DFT results

According to optB88-vdW, costibite (cobalt antimony sulfide) has a V/N of 17.4 Å³ per atom. In the lab, it shows a volume of 17.15 Å³/atom (diffraction).
At the PBEsol+D3(BJ) level, Cd3SeTe2 (Imm2) shows a m$_h$* (harmonic average over directions) of 0.125 m₀.
According to HSE06@PBE, Ba$_2$Hf$_2$N$_3$H$_3$ (P-4m2, tetragonal) has a computed lowest direct bandgap of 2.970 eV.
At the PW91 level, Ba$_2$YNbO$_6$ (BYNO) (Fm-3m, cubic) shows a V/N of 15.4 Å³ per atom. When it is measured, the volume is 14.99 Å³/atom (diffraction).
At the PET-OMAD-S (machine-learned potential) level, ZrNb2Mo3N6 (P3m1) shows an elastic stiffness coefficient c$_{44}$ of 210.0 GPa, a Poisson's ratio ν$_H$ in the Hill approximation of 0.258, a v$_L$ (polycrystal) of 7.904 km/s, a polycrystalline shear wave velocity of 4.517 km/s and a Debye temperature from elastic wave velocities of 684.2 K.
At the HSE06@PBE level, a sheet of Ge$_2$PBr (+2.4% uniaxial strain along the shortest lattice vector, other dimensions fixed) shows a computed lowest direct bandgap of 1.660 eV.
At the PBE+D3(BJ) level, HfTaS3Se (P3m1) shows a cell length a of 3.494 Å, a c-axis lattice parameter of 11.70 Å, a density ρ of 7.176 g cm⁻³, an average nearest-neighbor distance of 2.523 Å, a minimum first-shell coordination distance d$_{min}$ of Hf of 2.518 Å and a maximum first-shell bond length around hafnium of 2.522 Å.
At the PBE level, beta-FeB (Pnma) shows a cell length a of 5.443 Å, a unit-cell edge length b of 2.948 Å, a c-axis lattice parameter of 4.005 Å, a density ρ of 6.891 g cm⁻³, an average nearest-neighbor distance of 1.968 Å and a minimum first-shell coordination distance d$_{min}$ of Fe of 2.144 Å. As measured, FeB (Pnma) has a = 5.501, b = 2.948, c = 4.06 Å (powder X-ray diffraction, on the paper's own axes) and a density of 6.71 g/cm³ (X-ray density).
According to PBE, TaVTe$_8$ (P422, tetragonal) (biaxially strained by +3.6% in the (110) plane, cell otherwise fixed) has a near-Fermi-level density of states (DOS, window half-width ≈ 0.2 eV) of 0.287 states/eV per atom, a near-E$_F$ spin polarization of -4.03 %, a highest spin moment of any atom of 1.037 μB, a ΔE vs. the undeformed cell of 16.57 meV atom⁻¹ and a mean in-plane stress (negative in compression) of 2.260 GPa.
At the PET-MAD-S 1.6 (machine-learned potential) level, ordered Ga$_{0.25}$Al$_{0.75}$Sb (Amm2, orthorhombic) (remark: without LO-TO splitting) shows an ω$_{max}$(Γ) of 330 cm⁻¹.
At the r²SCAN level, Ga$_2$Al$_2$AsSb$_3$ (R3m, rhombohedral) ([0001] axis strained by -2.25%, remaining dimensions unchanged) shows an average nearest-neighbor distance of 2.564 Å, a minimum first-shell coordination distance d$_{min}$ of Al of 2.551 Å and a maximum first-shell bond length around aluminum of 2.636 Å.
At the PET-OMat-S (machine-learned potential) level, ScMn$_6$Sn$_3$Si$_3$ (P-6m2, hexagonal) ((0001)-plane biaxial strain: -1.2%) shows a ΔE vs. the undeformed cell of 3.642 meV atom⁻¹ and a mean in-plane stress (negative in compression) of -3.415 GPa.